First-principles data

Experimentally, VB2 (P6/mmm) at ambient pressure has a volume of 7.93 Å³/atom (295 K, diffraction). Within r2SCAN, AlB2-type vanadium diboride (at 10 GPa) is found to have a cell volume per atom of 7.5 A^3/atom.
In the lab, BAs (F-43m) shows a volume of 13.63 Å³/atom (diffraction). Within SCAN, zincblende boron monoarsenide is found to have a cell volume per atom of 13.6 A^3/atom.
Within PBE, RhTa3 (space group #221) is found to have a cell volume per atom of 17.3 A^3/atom.
As measured, ZrMo2 (Fd-3m) has a volume of 18.15 Å³/atom (diffraction). C15 ZrMo2 (space group #227) was studied in LDA, where its cell volume per atom equals 17.5 A^3/atom.
When InPt3 (Pm-3m) is measured, the volume is 15.86 Å³/atom (diffraction). L12 InPt3 (space group Pm-3m) was studied in PET-MAD-S 1.6 (machine-learned potential), where its cell volume per atom equals 16.2 A^3/atom.
Within SCAN, calcium digermanide (space group #139) is found to have a cell volume per atom of 24.3 A^3/atom.
AlBP2 (space group #156) was studied in PET-OMAD-S (machine-learned potential), where its cell volume per atom equals 15.7 A^3/atom.
Within PET-OMat-S (machine-learned potential), BeZnS2 (space group #115) is found to have a cell volume per atom of 17.2 A^3/atom.
Within PBE, half-Heusler TiNiGe is found to have a cell volume per atom of 15.2 A^3/atom.
BeZnSeTe (space group #160) (-1% (0001) biaxial strain) was studied in PET-MAD-S 1.6 (machine-learned potential), where its cell volume per atom equals 22.3 A^3/atom.
Within LDA, ordered In0.25Ga0.75P (space group #115) is found to have a cell volume per atom of 20.9 A^3/atom.
Experiment gives LuH2 (Fm-3m) a volume of 10.62 Å³/atom (diffraction). Within vdW-DF-cx, cubic lutetium dihydride is found to have a cell volume per atom of 10.2 A^3/atom.